1. tetragonal Ba6 H1 O1 Rb2 Sb5 (I4/mcm, tetragonal): r2SCAN+rVV10 shifted to the HSE06 gap refractive index at long wavelengths 2.67, electronic permittivity 7.14, refractive index at 589 nm 3.23, birefringence at long wavelengths 0.231, birefringence at 589 nm 0.450, onset of direct absorption at 1 per μm 1.64 eV
2. trigonal Br9 Cr2 K3 Na1 (P-3m1, trigonal): r2SCAN+U+rVV10 shifted to the HSE06 gap refractive index at long wavelengths 2.84, electronic permittivity 8.04, refractive index at 589 nm 1.83, birefringence at long wavelengths 1.595, birefringence at 589 nm 1.054, onset of direct absorption at 1 per μm 0.45 eV
3. orthorhombic Hf1 O6 S1 (Pnma, orthorhombic): r2SCAN shifted to the HSE06 gap refractive index at long wavelengths 1.68, electronic permittivity 2.83, refractive index at 589 nm 1.70, birefringence at long wavelengths 0.011, birefringence at 589 nm 0.011, Abbe number 60
4. monoclinic Cs1 I6 Ta1 (C2/c, monoclinic): r2SCAN+rVV10 shifted to the HSE06 gap refractive index at long wavelengths 2.57, electronic permittivity 6.62, refractive index at 589 nm 3.60, birefringence at long wavelengths 0.125, birefringence at 589 nm 0.142, onset of direct absorption at 1 per μm 1.73 eV
5. monoclinic Cr1 F1 O4 Tl1 (C2/m, monoclinic): r2SCAN shifted to the HSE06 gap refractive index at long wavelengths 2.01, electronic permittivity 4.05, refractive index at 589 nm 2.11, birefringence at long wavelengths 0.099, birefringence at 589 nm 0.128, Abbe number 13
6. orthorhombic cesium perchlorate (Pnma, orthorhombic): r2SCAN shifted to the HSE06 gap refractive index at long wavelengths 1.54, electronic permittivity 2.38, refractive index at 589 nm 1.55, birefringence at long wavelengths 0.007, birefringence at 589 nm 0.007, Abbe number 76 [observed: refractive index 1.479 (at 589 nm)]
7. C20H16Cl2N4O8Pt (P-1): r2SCAN+rVV10 shifted to the HSE06 gap refractive index at long wavelengths 1.90, electronic permittivity 3.59, refractive index at 589 nm 1.98, birefringence at long wavelengths 0.501, birefringence at 589 nm 0.611, Abbe number 13
8. monoclinic As1 P2 Sb1 (Cm, monoclinic): r2SCAN+rVV10 shifted to the HSE06 gap refractive index at long wavelengths 4.41, electronic permittivity 19.5, refractive index at 589 nm 4.79, birefringence at long wavelengths 0.160, birefringence at 589 nm 0.868, onset of direct absorption at 1 per μm 0.49 eV
9. trigonal Cl3 K1 Na2 (P-3m1, trigonal): r2SCAN shifted to the HSE06 gap refractive index at long wavelengths 1.57, electronic permittivity 2.46, refractive index at 589 nm 1.59, birefringence at long wavelengths 0.003, birefringence at 589 nm 0.003, Abbe number 49 [observed: Cl3 K1 Na2 (phase not stated): refractive index 1.523 (at 589 nm)]
10. tetragonal Br2 Cl4 K2 Th1 (I4/mmm, tetragonal): r2SCAN+rVV10 shifted to the HSE06 gap refractive index at long wavelengths 1.72, electronic permittivity 2.97, refractive index at 589 nm 1.75, birefringence at long wavelengths 0.021, birefringence at 589 nm 0.025, Abbe number 36
11. orthorhombic Ba1 Bi2 Ca1 Cd1 (Cmc21, orthorhombic): r2SCAN+rVV10 shifted to the HSE06 gap refractive index at long wavelengths 3.63, electronic permittivity 13.2, refractive index at 589 nm 4.83, birefringence at long wavelengths 0.088, birefringence at 589 nm 0.139, onset of direct absorption at 1 per μm 0.72 eV
12. trigonal Ge3 O25 P6 Si2 (P-31c, trigonal): r2SCAN shifted to the HSE06 gap refractive index at long wavelengths 1.57, electronic permittivity 2.47, refractive index at 589 nm 1.58, birefringence at long wavelengths 0.003, birefringence at 589 nm 0.003, Abbe number 81
13. monoclinic Ca2 Cu2 S5 Zr1 (C2/m, monoclinic): r2SCAN shifted to the HSE06 gap refractive index at long wavelengths 2.81, electronic permittivity 7.89, refractive index at 589 nm 3.00, birefringence at long wavelengths 0.265, birefringence at 589 nm 0.510, onset of direct absorption at 1 per μm 1.06 eV
14. Nd6TcO12 (R-3): r2SCAN shifted to the HSE06 gap refractive index at long wavelengths 2.18, electronic permittivity 4.76, refractive index at 589 nm 2.26, birefringence at long wavelengths 0.057, birefringence at 589 nm 0.053, onset of direct absorption at 1 per μm 1.69 eV
15. monoclinic Bi14 O36 Se5 (C2, monoclinic): r2SCAN shifted to the HSE06 gap refractive index at long wavelengths 2.17, electronic permittivity 4.72, refractive index at 589 nm 2.24, birefringence at long wavelengths 0.054, birefringence at 589 nm 0.063, Abbe number 24
16. cubic cesium hexabromotantalate(V) (F-43m, cubic): r2SCAN+rVV10 shifted to the HSE06 gap refractive index at long wavelengths 2.01, electronic permittivity 4.03, refractive index at 589 nm 2.15, Abbe number 7.5, onset of direct absorption at 1 per μm 3.00 eV, calculated onset above band gap 0.15 eV
17. LiNpVO6 (P-1): r2SCAN shifted to the HSE06 gap refractive index at long wavelengths 1.92, electronic permittivity 3.67, refractive index at 589 nm 1.96, birefringence at long wavelengths 0.056, birefringence at 589 nm 0.059, Abbe number 31
18. orthorhombic rubidium acetylide (Pnma, orthorhombic): r2SCAN shifted to the HSE06 gap refractive index at long wavelengths 1.66, electronic permittivity 2.76, refractive index at 589 nm 1.69, birefringence at long wavelengths 0.133, birefringence at 589 nm 0.150, Abbe number 29
19. monoclinic Cu1 K1 Na1 O7 P2 (P21/c, monoclinic): r2SCAN shifted to the HSE06 gap refractive index at long wavelengths 1.56, electronic permittivity 2.45, refractive index at 589 nm 1.58, birefringence at long wavelengths 0.066, birefringence at 589 nm 0.079, Abbe number 47
20. H2S (Pbcm): r2SCAN+rVV10 shifted to the HSE06 gap refractive index at long wavelengths 1.76, electronic permittivity 3.09, refractive index at 589 nm 1.79, birefringence at long wavelengths 0.042, birefringence at 589 nm 0.051, Abbe number 32 [observed: H2S (Pbcm): refractive index 1.633 (film, at 670 nm, 80 K, two-angle laser interferometry)]
21. tetragonal Cs4 Np1 S4 (I-42m, tetragonal): r2SCAN+rVV10 shifted to the HSE06 gap refractive index at long wavelengths 1.90, electronic permittivity 3.60, refractive index at 589 nm 1.97, birefringence at long wavelengths 0.029, birefringence at 589 nm 0.039, Abbe number 15
22. triclinic C14H16 (P-1, triclinic): r2SCAN+rVV10 shifted to the HSE06 gap refractive index at long wavelengths 1.70, electronic permittivity 2.91, refractive index at 589 nm 1.73, birefringence at long wavelengths 0.131, birefringence at 589 nm 0.150, Abbe number 42
23. Na3Y2PuTe6 (C2/m): r2SCAN+rVV10 shifted to the HSE06 gap refractive index at long wavelengths 2.51, electronic permittivity 6.28, refractive index at 589 nm 2.77, birefringence at long wavelengths 0.177, birefringence at 589 nm 0.320, onset of direct absorption at 1 per μm 2.20 eV
24. monoclinic Ac1 S4 Tl2 Y1 (P2/m, monoclinic): r2SCAN+rVV10 shifted to the HSE06 gap refractive index at long wavelengths 2.52, electronic permittivity 6.33, refractive index at 589 nm 2.69, birefringence at long wavelengths 0.044, birefringence at 589 nm 0.060, onset of direct absorption at 1 per μm 3.17 eV
25. 1T-zirconium disulfide: r2SCAN+rVV10 shifted to the HSE06 gap refractive index at long wavelengths 2.84, electronic permittivity 8.09, refractive index at 589 nm 3.30, birefringence at long wavelengths 0.388, birefringence at 589 nm 0.538, onset of direct absorption at 1 per μm 2.50 eV [observed: refractive index 1.74 (along c), electronic permittivity 9.23 (in the basal plane, infrared reflectivity)]
26. SrNi(SeO4)2 (R-3): r2SCAN+U shifted to the HSE06 gap refractive index at long wavelengths 1.82, electronic permittivity 3.30, refractive index at 589 nm 1.84, birefringence at long wavelengths 0.054, birefringence at 589 nm 0.058, Abbe number 47
27. montroydite (mercury(II) oxide) (Pnma, orthorhombic): r2SCAN+rVV10 shifted to the HSE06 gap refractive index at long wavelengths 2.33, electronic permittivity 5.45, refractive index at 589 nm 2.45, birefringence at long wavelengths 0.348, birefringence at 589 nm 0.361, onset of direct absorption at 1 per μm 2.93 eV [observed: refractive index 2.5 (montroydite, orthorhombic, at 589 nm, single value), size of the birefringence 0.28 (montroydite, at 671 nm, greatest minus least index, Li light)]
28. triclinic Br1 Mo1 Te4 (P-1, triclinic): r2SCAN+rVV10 shifted to the HSE06 gap refractive index at long wavelengths 3.37, electronic permittivity 11.4, refractive index at 589 nm 4.27, birefringence at long wavelengths 0.488, birefringence at 589 nm 1.007, onset of direct absorption at 1 per μm 1.40 eV
29. trigonal Cl9 Cu2 Rb3 Sr1 (P-3m1, trigonal): r2SCAN+rVV10 shifted to the HSE06 gap refractive index at long wavelengths 2.48, electronic permittivity 6.14, refractive index at 589 nm 1.91, birefringence at long wavelengths 0.558, birefringence at 589 nm 3.617, onset of direct absorption at 1 per μm 1.39 eV
30. C14H12N2O4 (P-1): r2SCAN+rVV10 shifted to the HSE06 gap refractive index at long wavelengths 1.81, electronic permittivity 3.28, refractive index at 589 nm 1.87, birefringence at long wavelengths 0.535, birefringence at 589 nm 0.610, Abbe number 19
31. 6H-lead(II) iodide: r2SCAN+rVV10 shifted to the HSE06 gap refractive index at long wavelengths 2.46, electronic permittivity 6.05, refractive index at 589 nm 2.66, birefringence at long wavelengths 0.040, birefringence at 589 nm 0.058, Abbe number 9.7 [observed: PbI2 (2H, P-3m1): electronic permittivity 6.1 (in the basal plane); PbI2 (P-3m1): refractive index 2.7]
32. LaCuCl4 (I41/amd): r2SCAN+rVV10 shifted to the HSE06 gap refractive index at long wavelengths 1.83, electronic permittivity 3.37, refractive index at 589 nm 1.88, birefringence at long wavelengths 0.003, birefringence at 589 nm 0.002, Abbe number 27